Calculated properties

SevenNet-0 (machine-learned potential) run on Hf2SiGeO8 in P2/m finished: G_Hill = 114.3 GPa, VRH Young's modulus = 293.7 GPa, Poisson's ratio from the Hill-averaged bulk and shear moduli = 0.284, polycrystalline P-wave velocity = 7.092 km s⁻¹, S-wave velocity of the polycrystalline material = 3.893 km s⁻¹, Debye temperature (elastic) = 585.6 K
PET-OMAD-S (machine-learned potential) run on SnCu6Sb in Pmm2 finished: G_Hill = 33.78 GPa, VRH Young's modulus = 91.75 GPa
MACE-MPA-0+D3(BJ) (machine-learned potential) run on TiZrPb2O6 in Cm finished: G_Hill = 33.39 GPa, VRH Young's modulus = 91.00 GPa, Poisson's ratio from the Hill-averaged bulk and shear moduli = 0.363, polycrystalline P-wave velocity = 4.485 km s⁻¹, S-wave velocity of the polycrystalline material = 2.081 km s⁻¹, Debye temperature (elastic) = 289.6 K; vs expt.: PbZr0.5Ti0.5O3 (alloy): shear modulus 30 GPa (ceramic, sample possibly porous)
SevenNet-0 (machine-learned potential) run on MgSiO3 in Imm2 finished: G_Hill = 84.17 GPa, VRH Young's modulus = 214.8 GPa, Poisson's ratio from the Hill-averaged bulk and shear moduli = 0.276, polycrystalline P-wave velocity = 8.460 km s⁻¹, S-wave velocity of the polycrystalline material = 4.707 km s⁻¹, Debye temperature (elastic) = 756.6 K; vs expt.: MgSiO3 (enstatite, Pbca): Poisson's ratio 0.22; MgSiO3 (perovskite, Pnma): shear modulus 184 GPa (isotropic aggregate value), longitudinal speed of sound 10.94 km/s (298 K, isotropic average), transverse speed of sound 6.53 km/s (298 K); MgSiO3 (phase not stated): Young's modulus 90 GPa (ceramic), Debye temperature 710 K
PBE run on t-Se finished: G_Hill = 6.97 GPa, VRH Young's modulus = 17.02 GPa, C11 = 8.52 GPa, C12 = 2.85 GPa, C13 = 9.85 GPa; vs expt.: shear modulus 6.6 GPa (trigonal gray, polycrystal), Young's modulus 23.4 GPa (trigonal, isotropic value calculated from elastic data), C11 18.7 GPa (hexagonal, single crystal, 300 K), C12 6.6 GPa (at room temperature, on a single crystal), C13 26.2 GPa (hexagonal, single crystal, 300 K)
SevenNet-0 (machine-learned potential) run on Li4FeF7 in F-43m finished: G_Hill = 13.53 GPa, VRH Young's modulus = 37.04 GPa, C11 = 55.90 GPa, C12 = 42.66 GPa, C44 = 21.75 GPa, Poisson's ratio from the Hill-averaged bulk and shear moduli = 0.369
MACE-MPA-0 (machine-learned potential) run on BaCaCr2O6 in P4/mmm (remark: not the ground state) finished: G_Hill = 64.71 GPa, VRH Young's modulus = 168.4 GPa, C11 = 207.8 GPa, C12 = 118.8 GPa, C13 = 100.7 GPa, C33 = 214.4 GPa
Tersoff (force field) run on wurtzite SiGe in P63mc finished: G_Hill = 56.95 GPa, VRH Young's modulus = 140.0 GPa, structural energy difference relative to the P3m1 form = 1.14 meV per atom
PET-OMat-S (machine-learned potential) run on Mn2GeMoO7 in Cm finished: G_Hill = 35.59 GPa, VRH Young's modulus = 95.03 GPa
MACE-MPA-0 (machine-learned potential) run on ZnSiO3 ilmenite finished: G_Hill = 55.83 GPa, VRH Young's modulus = 151.0 GPa, C11 = 373.3 GPa, C12 = 142.9 GPa, C13 = 72.50 GPa, C33 = 259.7 GPa
PET-OMAD-S (machine-learned potential) run on NbTaCN in P3m1 finished: G_Hill = 55.03 GPa, VRH Young's modulus = 153.1 GPa, C11 = 311.3 GPa, C12 = 189.5 GPa, C13 = 195.3 GPa, C33 = 335.5 GPa
PBE run on GeZrN2 in R-3m finished: G_Hill = 94.12 GPa, VRH Young's modulus = 234.4 GPa, C11 = 299.7 GPa, C12 = 78.12 GPa, C13 = 76.89 GPa, C33 = 316.6 GPa